Mo3ZrS8 [Imm2], under biaxial strain of -2% in the (010) plane | GFN1-xTB (tight binding) (remark: doubtful: it relaxed to a cell whose proportions differ from the given one's by over 8%) | volume: 18.1 Å³ per atom
keatite (silica), +0.75% strain applied along the [001] axis | DFT-PBEsol | volume: 14.4 Å³ per atom; vs observed: unstrained SiO2 (P41212): volume = 13.34 Å³/atom (diffraction)
NiMo2Ti [R-3m] | r²SCAN+rVV10 | volume: 14.6 Å³ per atom
AlB2-type CrB2 [P6/mmm], -1% biaxial strain in the (0001) plane | MACE-MPA-0 (machine-learned potential) | volume: 7.4 Å³ per atom; vs observed: unstrained CrB2 (P6/mmm): volume = 7.82 Å³/atom (diffraction)
Al6Ga2Mn [P-62m], ordering with P-62m symmetry, 0% of pairs unlike | PET-OMat-S (machine-learned potential) | volume: 16.0 Å³ per atom
Pd6Se [R-3m] | DFT-PBEsol | volume: 14.9 Å³ per atom
Cu2ZnSnS4 [Ama2] | DFT-r2SCAN | volume: 19.8 Å³ per atom; vs observed: Cu2ZnSnS4 (I-4): volume = 20.02 Å³/atom (293 K, diffraction)
Cu5AgP [P4/mmm], under biaxial strain of +1.2% in the (100) plane | MACE-MPA-0 (machine-learned potential) | volume: 13.8 Å³ per atom
Ga3AlMg4Ba4 [I4mm], -1.5% strain applied along the [110] axis | DFT-r2SCAN | volume: 30.8 Å³ per atom
InB3P3As [Cm], -1% biaxial strain in the (001) plane | PET-OMat-S (machine-learned potential) | volume: 15.4 Å³ per atom
Au2In4Sn [I4mm], -3.6% uniaxial strain along [001] | DFT-r2SCAN | volume: 23.3 Å³ per atom
SnCu2BeSe4 [Aem2] | DFT-PBEsol (remark: doubtful: it relaxed to a cell whose proportions differ from the given one's by over 8%) | volume: 21.3 Å³ per atom
Rb3ErV2O8 [P-3m1] | PET-OMat-S (machine-learned potential) (remark: not the ground state) | volume: 18.1 Å³ per atom
ordered Mg0.5Zn0.5Pd [P4/mmm], ordering with P4/mmm symmetry, 67% of pairs unlike | SevenNet-0 (machine-learned potential) | volume: 15.2 Å³ per atom
GaCu2Ni3 [Cmmm], +3% strain applied along the [001] axis | MACE-MPA-0 (machine-learned potential) | volume: 11.7 Å³ per atom
V2TiHfN4 [Pmm2], -0.8% strain applied along the [001] axis | PET-OMat-S (machine-learned potential) | volume: 9.8 Å³ per atom
Au2MgBaAs2 [P-3m1] | DFT-PBEsol | volume: 22.2 Å³ per atom
Ga2Zr3 [P4/mbm] | DFT-HSE06 | volume: 19.9 Å³ per atom; vs observed: volume = 19.94 Å³/atom (diffraction)
Pb2MgZnTe4 [Pmmm] | DFT-PBEsol | volume: 29.3 Å³ per atom
ZnAlInO4 [R3m] | DFT-PBEsol | volume: 11.2 Å³ per atom
SnAl2MgO6 [P-3m1], under 4.5 GPa | PET-OMat-S+D3(BJ) (machine-learned potential) | volume: 10.8 Å³ per atom
AlSrBa2O [P4/mmm] | DFT (LDA) | volume: 28.7 Å³ per atom
1T-niobium diselenide [P-3m1], -1.2% strain applied along the [11-20] axis | DFT (LDA) | volume: 20.2 Å³ per atom; vs observed: unstrained NbSe2 (P-6m2): volume = 21.56 Å³/atom (diffraction)
GaCd2AgS4 [Pmn2_1], -2.4% strain applied along the [001] axis | DFT-PBEsol | volume: 22.7 Å³ per atom; vs observed: unstrained GaCd2AgS4 (Pmn21): volume = 23.30 Å³/atom (293 K, diffraction)
Y2AgCd [P4/mmm] | BLYP | volume: 25.9 Å³ per atom
PdNbTa [P4/nmm] | DFT-r2SCAN | volume: 16.9 Å³ per atom
SiC2N4 [Pn-3m] | CHGNet 0.3.0 (machine-learned potential) | volume: 21.5 Å³ per atom
ZnHgPbTe3 [I4mm], under 2 GPa | DFT-PBEsol | volume: 26.9 Å³ per atom
Al4Ni2PtIr [I4mm], +1.5% strain applied along the [110] axis | DFT-PBEsol | volume: 13.0 Å³ per atom
SnCaCl6 [P312] | WC | volume: 25.9 Å³ per atom
Ge4Sn2Te3Se3 [C2/m] | DFT-r2SCAN | volume: 27.1 Å³ per atom
NbSn3S3Se5 [P3m1], at 1 GPa | rev-vdW-DF2 | volume: 22.6 Å³ per atom